Computed values

HSE06 hybrid DFT run on orthorhombic Cd2Zn2SeTe3 (Pmm2, orthorhombic) finished: calculated VBM–CBM gap = 1.61 eV
DFT-LDA run on Pt2SSe2Te (P3m1) (remark: doubtful: it relaxed to a cell whose proportions differ from the given one's by over 8%) finished: calculated VBM–CBM gap = 0.00 eV
HSE06 hybrid DFT run on HfV3P2 (I4mm), +1.5% biaxial strain in the (110) plane finished: calculated VBM–CBM gap = 0.00 eV
HSE06 hybrid DFT run on monoclinic AgHg2InSe3S (Cm, monoclinic) finished: calculated VBM–CBM gap = 0.22 eV
HSE06 hybrid DFT run on rhombohedral PtAl4 (R-3m, rhombohedral) finished: calculated VBM–CBM gap = 0.00 eV
vdW-DF-cx run on SrSc2In3 (P4/mmm) finished: calculated VBM–CBM gap = 0.00 eV
r2SCAN meta-GGA run on SrAuAs (P63mc), on the lattice of CaAuAs finished: calculated VBM–CBM gap = 0.00 eV
HSE06 hybrid DFT run on Cu2ZnGeSe4 (I-4), on the lattice of Cu2ZnSnSe4 finished: calculated VBM–CBM gap = 0.86 eV; vs experiment: unstrained Cu2ZnGeSe4 (I-4): band gap = 1.38 eV (powder, diffuse reflectance)
HSEsol run on monoclinic PbSn2ZnS4 (Cm, monoclinic), +3% (100) biaxial strain, out-of-plane dimension fixed finished: calculated VBM–CBM gap = 1.70 eV
DFT-LDA run on 1T-PdSe2 (P-3m1, trigonal) finished: calculated VBM–CBM gap = 0.00 eV; vs experiment: PdSe2 (Pbca): band gap = 0.4 eV (powder, resistivity)
HISS run on NbTa2C2 (R-3m) finished: calculated VBM–CBM gap = 0.00 eV
HSE06 hybrid DFT run on trigonal BaSrCa2O2S2 (P3m1, trigonal), lattice fixed to that of BaSrCd2O2S2 finished: calculated VBM–CBM gap = 4.68 eV